Computed values

optB88-vdW run on Ca3RhCu (Pmmn) (remark: doubtful: it includes the strain energy of another functional's geometry) finished: formation energy = -0.33 eV/atom
HISS run on TaNbC2 (P-6m2), Si substituting for C (SiC) (next to 3 Nb and 2 Ta), 1-in-16 replacement (remark: doubtful) finished: density of states within about 0.4 eV of the Fermi level = 0.290 states/eV per atom
PET-OMat-S (machine-learned potential) run on TiPd2In (Fm-3m) finished: bulk modulus = 138 GPa
HSEsol run on Ag4CuAl3 (P2/m), (110) surface, 7.4 Å film finished: calculated band gap = 0.00 eV
HSE06 run on β-magnesium molybdate (C2/m), Pd substituting for Mg (PdMg) (site 1 of 2), 1-in-4 replacement finished: calculated widest gap near the Fermi level = 2.990 eV, calculated gap between filled and empty levels = 2.990 eV, net spin moment of the cell = 2 μB, largest spin moment on one atom = 1.426 μB [measured: MgMoO4 (C2/m): optical gap = 4.97 eV (the energy at which the edge's Urbach tails converge, from 100 to 500 K, by optical absorption, on a single crystal)]
PBEsol+D3(BJ) run on Ga6AlSn (P4/mmm), neutral missing Ga atom (VGa) (next to 4 Al and 8 Ga), vs. pure elements, 32 atoms/cell (remark: doubtful: it includes the strain energy of another functional's geometry) finished: formation energy = 0.58 eV
HSE06+D3(BJ) run on BiSb3Se4Cl4 (Cm) finished: hole mass (harmonic mean over directions) = 0.799 m_e, highest zone-centre vibration of the computed cell = 233.9 cm⁻¹
mBEEF run on InGa5P3Sb3 (P1), neutral Sb-on-Ga antisite (site 2 of 5), 24-atom cell, from the pure elements (remark: doubtful: it includes the strain energy of another functional's geometry) finished: formation energy = 1.89 eV
r2SCAN run on CdSbAsO5 (P-1) finished: density = 5.658 g/cm³, mean distance to the nearest neighbour = 1.842 Å, lattice constant a = 5.475 Å, lattice constant b = 6.899 Å, lattice constant c = 6.946 Å, mean distance from Sb to its 5 nearest neighbours = 2.188 Å
HSE06 run on Sc2RuZn2 (I4/mmm), Cu substituting for Zn (CuZn), 1-in-10 replacement finished: density of states within about 0.4 eV of the Fermi level = 0.212 states/eV per atom
PBEsol run on MoPt2Ge3 (Pmc21) finished: formation energy = -0.43 eV/atom
PBEsol run on La2YBiTe2 (C2) finished: transverse speed of sound in a polycrystal = 1.974 km/s, elastic Debye temperature = 206.8 K